AgBaGaMg2 (I4mm) | PET-MAD-S 1.6 (machine-learned potential) | compression modulus: 41 GPa
Zr2TiNbN4 (P3m1) | vdW-DF3-opt2 | heat of formation: -1.7 eV/atom
BBaCuSe3 (C2/m) | MS1 (remark: doubtful: it includes the strain energy of another functional's geometry) | heat of formation: -0.8 eV/atom
zinc telluride (ZnTe), +1.5% strain along [111], no Poisson relaxation | bond-order (force field) | E(ε) − E(0): 1.727 meV atom⁻¹ | uniaxial normal stress (compression negative): 1.315 GPa
Ba3La4O9 (R32) | GGA-PBEsol | second-order elastic constant C13: 60.62 GPa | second-order elastic constant C33: 154.0 GPa | second-order elastic constant C44: 24.33 GPa | isotropic Poisson ratio (VRH): 0.353 | polycrystalline longitudinal sound velocity: 4.805 km s⁻¹ | shear sound speed (polycrystalline): 2.293 km s⁻¹
Nb3Ta2Ti (P4/mmm), +3% uniaxial strain parallel to [110] | HSE | softest optical mode frequency at q = 0 (negative if unstable): 28.34 cm-1
inverse perovskite InNTi3, -2% (001) biaxial strain | r2SCAN+D3(BJ)-ATM+SOC | volume: 14 A^3/atom
NbPd3 (P63/mmc) | r²SCAN | intrinsic resistivity at 300 K: 24 μΩ-cm
Pd3V (Fmmm) | MACE-MPA-0 (machine-learned potential) | volume: 15 A^3/atom [measured: Pd3V (I4/mmm): volume = 14.34 Å³/atom (diffraction)]
BeSb2Si (I-42d) | GGA-PBEsol | heat of formation: 0.1 eV/atom
AgBGeO4 (I-4) | AFQMC | energy of cohesion: 5.170 eV/atom
AsCl3Mg3 (Pm-3m) | DFT-LDA (remark: doubtful) | hole conductivity effective mass (directional harmonic mean): 0.589 m_e
strontium titanium oxide (SrTiO3) (R-3c) | r²SCAN | heat of formation: -3.5 eV/atom [measured: SrTiO3 (Pm-3m): formation enthalpy = -1672.4 kJ/mol, or -3.4666 eV/atom (298 K)]
ordered Sn0.2Ge0.1Si0.7 (Imm2) | GGA-PBEsol | compression modulus: 77 GPa
HfFe4Pd (F-43m), +2.25% shear strain between [110] and [001] | HSE | computed band gap: 0.0 eV
A15 Nb3Sb, +2.4% (110) biaxial strain | HSE | density of electronic states g(E) within roughly 0.2 eV on either side of the Fermi level: 0.320 states/eV per atom | E(ε) − E(0): 20.70 meV atom⁻¹ | average in-plane stress (tensile positive): 7.206 GPa
Al4MgSr (Cmmm) | PBEsol+D3(BJ) | density of electronic states g(E) within roughly 0.4 eV on either side of the Fermi level: 0.472 states/eV per atom
ordered SnS0.8Te0.2 (C2/m) | PET-OMAD-S (machine-learned potential) | polycrystalline shear modulus in the Voigt-Reuss-Hill approximation: 25.07 GPa | Young's modulus (Voigt–Reuss–Hill average): 64.88 GPa | isotropic Poisson ratio (VRH): 0.294 | polycrystalline longitudinal sound velocity: 3.902 km s⁻¹ | shear sound speed (polycrystalline): 2.108 km s⁻¹ | Debye characteristic temperature from elastic data: 239.6 K
6H-zinc(II) sulfide | r²SCAN | static ε_r: 8 [measured: ZnS (F-43m): static permittivity = 8.9 (300 K, oscillator fit to infrared reflectivity)]
ordered In0.25Ga0.75P (P3m1) | PET-OMat-S (machine-learned potential) | volume: 22 A^3/atom
BeCu2S3SeSi (Cm) | r2SCAN+SOC | hole conductivity effective mass (directional harmonic mean): 0.595 m_e
CdZn4SeTe4 (R3m) | r²SCAN | electron effective mass m*: 0.12 m_e
Al4NAs2P (I-4) | HSE (remark: without LO-TO splitting) | highest Γ-point phonon frequency: 592 cm-1
CdCs2F6Zn (Fm-3m) | GGA-PBEsol | static ε_r: 9